| formula | space group | system | functional | mean atomic volume [Å³ per atom] | experiment |
|---|---|---|---|---|---|
| SeO2 | P2_1 | - | rev-vdW-DF2 | 15.2 | SeO2 (P42/mbc): volume = 14.58 Å³/atom (139 K, diffraction) |
| Ta7Ni | Im-3m | - | LDA | 16.3 | - |
| TaPt2Ni | I4/mmm | +3% uniaxial strain along [001] | PBEsol | 14.4 | - |
| LaLuO3 | P3m1 | (11-20) in-plane biaxial strain of +0.8% | PBEsol | 14.4 | - |